C6H10Br2N2Pt (P21/c): theory against experiment

Volume. Calculations give 11.61 Å³/atom with PET-MAD-S 1.6+D3(BJ) (machine-learned potential), 11.62 Å³/atom with r²SCAN+D3(BJ), 11.69 Å³/atom with rVV10, 11.98 Å³/atom with HSE06+D3 and 11.83 Å³/atom with optB88-vdW. Experiment gives 12.18 Å³/atom (190 K, diffraction).